As measured, GaS (P63/mmc) has a volume of 21.57 Å³/atom (diffraction). Calculations on gallium(II) sulfide [P-3c1] with rev-vdW-DF2 yield a volume of 23 Å³/atom.
With r2SCANh, we obtain for Ti3ZrSr4O12 [Pmmm] an energy of formation of -3.5 eV/atom.
Calculations on YNiIn2 [Cmcm] with r²SCAN yield a net moment of 0.0 μB/atom.
In the lab, Ta4CaO11 (P6322) shows a density of 7.6 g/cm³ (X-ray density). Calculations on calciotantite (Ta4CaO11) with r²SCAN yield a density of 7.58 g/cm³ and a cohesive energy of 7.29 eV/atom.
Calculations on Hf2CBi2 [R-3m] with r2SCAN+rVV10 yield a net moment of 0.0 μB/atom.
With r²SCAN, we obtain for Si6C6H7 [Cm] a density of 1.95 g/cm³, an energy above competing phases of 52 meV/atom and a cohesive energy of 4.94 eV/atom.
Calculations on NaCaBiWO6 [R3] with r²SCAN yield a bulk modulus of 97 GPa.
Calculations on a (11-22)-oriented Ni2Y surface [P6/mmm] with r²SCAN yield a surface energy of 1.6 J/m2.
With r2SCAN+rVV10, we obtain for a (10-14)-oriented BaSiB2O6 surface [R-3] (atoms: as cut) a semilocal ionisation energy of 7.47 eV and a semilocal electron affinity of 2.00 eV.
Calculations on GaSrSbO [P63mc] with r2SCAN+rVV10 yield a density of 5.24 g/cm³, an energy above competing phases of 7 meV/atom and a cohesive energy of 4.32 eV/atom.
Calculations on LiGdAg3Ir3(SO4)8 [C2] with r²SCAN yield a density of 5.14 g/cm³, an energy above competing phases of 14 meV/atom and a cohesive energy of 4.48 eV/atom.
With r2SCAN+rVV10, we obtain for Pb5TlCs6Br18 [P-1] an energy of formation of -1.4 eV/atom.
With r²SCAN, we obtain for TaNiP [Pnma] a bulk modulus of 248 GPa.
With r2SCAN+rVV10, we obtain for Ge31NbTe8Se24 [R3m] a shear modulus of 24 GPa and a Young's modulus of 59 GPa.
With r2SCAN+rVV10, we obtain for LuGdRbCsO4 [P2/m] a volume of 17 Å³/atom.
Calculations on MgCu2SiTe4 [I-4] with r2SCAN+rVV10 yield a bulk modulus of 54 GPa.
Calculations on WTi2MgPb4O12 [Pmm2] with HSE06 yield a calculated band gap of 3.3 eV.
With r²SCAN, we obtain for Bi4Pt11Sc2 [Amm2] a net moment of 0.0 μB/atom.
With HSE06, we obtain for CaNa2GeO4 [Pmn21] a calculated least direct gap of 4.99 eV.
With r²SCAN, we obtain for Ti5BSb3 [P63/mcm] an energy of formation of -0.7 eV/atom.
With HSE06, we obtain for SnZnK2O3 [P213] a calculated least direct gap of 3.48 eV and a calculated band gap with spin-orbit coupling of 3.27 eV.
With DD-RSH-CAM with spin-orbit coupling, we obtain for tin monosulfide [P213] a calculated excess of the least direct gap over the band gap by DD-RSH-CAM of 0.06 eV.
Calculations on V3Mg3LiO7 [R3] with r²SCAN yield a net moment of 0.0 μB/atom.
With r²SCAN, we obtain for the (113) surface of Ca2Pd9Hg [P4/mmm] a surface energy of 1.1 J/m2.